{"formula": "Sn3S2Se4", "sg": "C2/m", "case": "sheet, 1 layer", "xc": "PBE+D3(BJ)", "EA [eV]": 5.19}
{"formula": "beta′-MoO3", "case": "neutral oxygen-site vacancy (VO) (site 2 of 6), molybdenum-rich, 32 atoms/cell", "xc": "r²SCAN", "remark": "doubtful: it includes the strain energy of another functional's geometry", "defect formation enthalpy ΔH_f [eV]": 1.10}
{"formula": "ordered Hf0.25Zr0.75Se2", "sg": "P-3m1", "xc": "PBE+D3(BJ)", "remark": "doubtful: the gap is so narrow that the bands may be crossed or inverted", "calculated electronic band gap [eV]": 0.05}
{"formula": "NiCoSi4", "sg": "R-3m", "case": "platinum replacing nickel (PtNi), substituted fraction x = 1/4", "xc": "GGA-PBE", "DOS near E_F (about ±0.4 eV) [states/eV per atom]": 0.215}
{"formula": "Sc2TaVO8", "sg": "I-4", "xc": "GGA-PBEsol", "cell volume per atom [Å3/atom]": 10.6}
{"formula": "ScGaZnO4", "sg": "R3m", "case": "(11-20) slab, d_slab = 6.5 Å", "xc": "GGA-PBEsol", "EA [eV]": 3.50}
{"formula": "Heusler MnCo2Si", "sg": "Fm-3m", "case": "(110) surface, 7.9 Å film", "measured": "bulk MnCo2Si (full-Heusler, Fm-3m): band gap = 0 eV (metallic, no gap)", "xc": "GGA-PBE", "calculated electronic band gap [eV]": 0.00}
{"formula": "NaLiCu2O2", "sg": "Immm", "xc": "PBEsol+U", "effective mass of electrons [m0]": 0.71}
{"formula": "TiWO5", "sg": "Pmn2_1", "xc": "PET-OMat-S (machine-learned potential)", "wavenumber of the lowest-lying optical phonon at the Brillouin zone centre (negative if imaginary) [cm-1]": 29.87}
{"formula": "hexagonal close-packed Zn", "case": "(10-10) slab, d_slab = 6.8 Å", "xc": "GGA-PBE", "avg. NN distance r_NN [angstrom]": 2.626, "slab thickness d between the centres of the outermost atoms [angstrom]": 4.883, "minimum nearest-neighbour distance [angstrom]": 2.626}
{"formula": "SiGe", "sg": "R-3m", "case": "neutral Ge vacancy, 52-atom cell", "xc": "GGA-PBE", "average outward relaxation of the first-neighbor shell around the defect [angstrom]": -0.281, "maximum host-atom displacement [angstrom]": 0.349}
{"formula": "Hf2ZrS4Se2", "sg": "C2/m", "xc": "vdW-DF-cx", "remark": "doubtful", "effective mass of electrons [m0]": 0.57}
{"formula": "In2Al2As3Sb", "sg": "R3m", "case": "tin replacing antimony (SnSb), substituted fraction x = 1/4", "xc": "GGA-PBEsol", "substitutional energy [eV]": 0.42}
{"formula": "face-centered cubic Pd", "measured": "longitudinal speed of sound = 4540 m/s (fcc, 293 K), transverse speed of sound = 1900 m/s (fcc), Debye temperature = 270 K (fcc)", "xc": "WC", "longitudinal wave velocity of the polycrystalline aggregate [km/s]": 4.755, "transverse elastic wave velocity in the polycrystal [km/s]": 2.040, "Debye temperature Θ_D from the average sound velocity [K]": 280.6}
{"formula": "w-AlN", "measured": "C44 = 125 GPa (wurtzite, 298 K), Poisson's ratio = 0.24 (ceramic), longitudinal speed of sound = 10.73 km/s (ceramic, sample density 3.254 g/cm3), transverse speed of sound = 6333 m/s (wurtzite), Debye temperature = 967 K (from elastic constants, from the measured elastic constants of Gerlich)", "xc": "GGA-PBE", "elastic constant C44 [GPa]": 111.3, "Poisson's ratio (Voigt–Reuss–Hill average)": 0.242, "longitudinal wave velocity of the polycrystalline aggregate [km/s]": 10.52, "transverse elastic wave velocity in the polycrystal [km/s]": 6.137, "Debye temperature Θ_D from the average sound velocity [K]": 921.2}
{"formula": "C40 NbSi2", "case": "(0001) slab, d_slab = 11.0 Å", "xc": "GGA-PBE", "DOS near E_F (about ±0.2 eV) [states/eV per atom]": 0.783}